Calculated properties

According to PBEsol, LaAuGe (space group P63mc) (-0.75% biaxial strain in the (0001) plane) has a V/N of 22.9 Å³/atom. In experiments on unstrained LaAuGe (P63mc), the volume is 23.45 Å³/atom (diffraction).
According to PET-OMat-S (machine-learned potential), ZnSiN2 (space group R-3m) (-2% biaxial strain in the (11-20) plane) has a V/N of 8.5 Å³/atom.
According to PET-OMat-S (machine-learned potential), TaVMoC2 (space group R3m) has a V/N of 11.6 Å³/atom.
At the PET-OMAD-S (machine-learned potential) level, SrPd2P2 (space group I4/mmm) shows a V/N of 17.2 Å³/atom. In the lab, SrPd2P2 (I4/mmm) shows a volume of 17.48 Å³/atom (diffraction).